GeBi4Te7 in P-3m1, Ir substituting for Bi (site 2 of 2), 1 in 12 by LDA (remark: doubtful: it includes the strain energy of another functional's geometry) -> substitution energy E_sub 0.9 eV
monoclinic Co4Fe2MnTaAs4 in Pm by GGA-PBEsol -> enthalpy of formation -0.3 eV per atom
tetragonal Zn3MgCa4 in I4/mmm by MACE-MPA-0 (machine-learned potential) -> C44 22.99 GPa, highest Gamma-point phonon wavenumber of the calculated cell 201.1 1/cm, Hill-averaged Poisson ratio 0.229, longitudinal wave velocity of the polycrystalline aggregate 4.151 km s⁻¹, transverse wave speed c_T in a polycrystalline solid 2.461 km s⁻¹, Debye temperature (elastic) 272.3 K
Cu2PS4 in I-42m, (101) surface, 13.8 Å film by GGA-PBEsol -> calculated band gap 0.0 eV
orthorhombic BiSeO3Cl in P212121 by r²SCAN -> a-axis lattice constant 6.537 Å, b lattice parameter 7.999 Å, lattice parameter c 8.649 Å; vs measured: a = 6.353, b = 7.978, c = 8.651 Å (single crystal, 295 K, single-crystal X-ray diffraction, on the paper's own axes)
Hf3Zr2Nb2N7 in R3m, Bi substituting for Nb (site 2 of 2), 16.7% Bi by SG4 -> electronic DOS in a window of about ±0.4 eV centered on the Fermi energy 0.324 states/eV per atom
L12 FePd3 in Pm-3m by GGA-PBEsol -> net spin moment 1.1 Bohr magnetons per atom; vs measured: saturation moment per atom = 1.09 μB (experimental moment per formula unit)
monoclinic Ni8Pt2Fe (100) in C2/m, t_film = 12.3 Å by GGA-PBEsol -> calculated band gap 0.0 eV
tetragonal GaAg2Ca3 in P4/mmm by LDA -> C33 67.01 GPa, C44 32.84 GPa, Hill-averaged Poisson ratio 0.309
hexagonal Zn6La2Ge3 in P-62m, Ga_Zn (7-fold site), 1/18 substitution by r2SCAN+SOC (remark: doubtful: it includes the strain energy of another functional's geometry) -> substitution energy E_sub 0.5 eV
rhombohedral SnSb2Te4 in R-3m, Hf_Sn, 1/4 substitution by GGA-PBEsol (remark: doubtful: it includes the strain energy of another functional's geometry) -> substitution energy E_sub -0.5 eV
YZn2Ge2 in Cmcm, (110) surface, 7.8 Å film by HSE06 -> E_vac − E_F 4.2 eV
YScGe2O7 in C2, neutral O vacancy (site 3 of 4), 33-atom cell, from the pure elements by MACE-MPA-0 (machine-learned potential) -> defect formation energy 3.9 eV
monoclinic PdVTi3Si3 in Pm, v_Pd⁰, calculated in a cell of 32 atoms by r2SCAN+SOC -> electronic DOS in a window of about ±0.4 eV centered on the Fermi energy 0.733 states/eV per atom
Mg2NiSi in P63/mmc, (10-10) surface, 3.5 Å film by r²SCAN -> average nearest-neighbor distance ⟨d_NN⟩ 2.291 Å, film thickness (nucleus to nucleus) 2.696 Å, minimum interatomic distance 2.048 Å
trigonal Al3Cu2Ag3 in P3m1, Cu_Al⁰ (next to 3 Ag and 9 Al), 32-atom cell, chemical potentials of the pure elements by PET-OMat-S (machine-learned potential) -> defect formation energy -0.2 eV